Formula	Space group	Functional	Remark	Result	observed
Na3O(NO2)	P-42_1m	r²SCAN	-	net moment 0.00 μB/atom	-
Nb2AlGeSb2	Amm2	r²SCAN	-	theoretical band gap 0.00 eV	-
ZnO, doped with 10^15.3 cm⁻³ N, grown at 1000 °C with anion share 0.8 and 10^0 bar of hydrogen, annealed at 900 °C	-	our DFT code (r2SCAN)	hydrogen from H2 or its compound with the anion, whichever gives it the lower chemical potential	Fermi level at 300 K 0.987 eV; acceptor level 0.627 eV; supersaturation 1.20 eV	-
27% CuGaS2-alloyed CuGaSe2:P (N_P = 10^18 cm⁻³, T_growth = 950 °C, anion share = 0.5, Cu share = 0.9)	-	our DFT code (r2SCAN)	-	supersaturation -0.165 eV	-
Y2O2(SeO3)	Cmc2_1	r2SCAN+rVV10	-	net moment 0.00 μB/atom	-
ScNb4	P4/nmm	PBE	-	net moment 0.00 μB/atom	-
RhZnGe (rhodium zinc germanide)	Pnma	r²SCAN	-	density 9.03 g/cm³; cohesive energy 3.99 eV/atom; states at Fermi level 0.206 per eV per atom	-
YBi2O4I	P4/mmm	HSE06	-	theoretical band gap 2.25 eV	-
RaPtSi (radium platinum silicide)	P2_13	r²SCAN	-	volume 25.9 Å³/atom	-
Al deposited on +2%-strained Al(100) at 146 K and 0.5 ML/s	-	PBE barriers and bonds in kinetic Monte Carlo	-	log10 of the islands per cm² 12.73; seed left bare at 1 ML 2.60 %	-
Tl2CdCl4 (thallium cadmium chloride)	Fd-3m	r2SCAN+rVV10	-	density 4.81 g/cm³; energy above competing phases 106 meV/atom; cohesive energy 2.84 eV/atom	-
BaPbSi2O6	P2_1	r2SCAN+rVV10	-	volume 15.4 Å³/atom	BaPbSi2O6 (Cmcm): volume = 15.51 Å³/atom (296 K, diffraction)
MgCdTe2 on In2PAs at +0% strain, anion first	-	VASP (LAK)	positive if it keeps its carrier in the second material	conduction band offset 1.17 eV	-
C impurity in Al36Ga12N48 strained by −2%	-	HSE (32% exact exchange)	-	energy over the unstrained binaries 50 meV per cation	-
elpasolite CLYC	-	r2SCAN+rVV10	-	energy of formation -2.54 eV/atom	-
Ge(111) terminated with 2/3 F and 1/3 N under −2% strain	-	our DFT code (LDA)	counted from the hydrogen-terminated face	added surface stress 3.84 N/m	-
Lu9Sc3Ga20O48 (lutetium scandium gallium oxide)	R32	r²SCAN	-	binding energy of a hydrogen-like donor 28.17 meV; orbital radius of a hydrogen-like donor 16.7 Å; static permittivity that screens a point charge 15.2	-
intermetallic CaTbAl4	F-43m	r²SCAN	4f moments left out	net moment 0.00 μB/atom	-
BaCN2	R-3m	HSE06	-	theoretical band gap 4.04 eV	-
Li2BaI4 (lithium barium iodide)	Pnma	HSE06	-	theoretical band gap 3.92 eV	-
Tl3GaS3 (thallium gallium sulfide)	P2_1/c	optB86b-vdW	-	energy of formation -0.52 eV/atom	-
CsLiY2O4	R3m	r²SCAN	-	energy of formation -2.98 eV/atom	-
thiospinel CuIr2S4	Fd-3m	r²SCAN	-	bulk modulus 125 GPa	-
Na2GeS3	Cmc21	r2SCAN+rVV10	-	net moment 0.00 μB/atom	-
(2 1 0) intermetallic YbPtZn surface	Pnma	r²SCAN	-	surface energy 1.09 J/m2	-
RbBa3(N3)Te3	P2/m	DD-r2SCANH with spin-orbit coupling	-	excess of the least direct gap over the band gap by DD-r2SCANH 0.00 eV	-
intermetallic Ba2PtAg	P2_1/m	r²SCAN	-	density 7.27 g/cm³; energy above competing phases 19 meV/atom; cohesive energy 3.74 eV/atom; states at Fermi level 0.61 per eV per atom	-
grossite calcium dialuminate	-	PBEsol	-	energy of formation -3.08 eV/atom	formation enthalpy = -3999.1 kJ/mol (298 K)
AGGS	I-4	HSE06	-	theoretical least direct gap 3.30 eV	AgGaGeS4 (Fdd2): band gap = 2.83 eV
Na3VO4	Pmn21	r²SCAN	-	density 2.60 g/cm³; cohesive energy 4.75 eV/atom	Na3VO4 (cubic): density = 2.722 g/cm³
Au deposited at 305 K and 0.1 ML/s on Pd(100) under −2% strain	-	PBE	-	terrace barrier 0.553 eV; descent barrier 0.483 eV	-
CaSnSe2 (calcium tin selenide)	R-3m	r2SCAN+rVV10	-	density 4.91 g/cm³; energy above competing phases 73 meV/atom; cohesive energy 4.11 eV/atom	-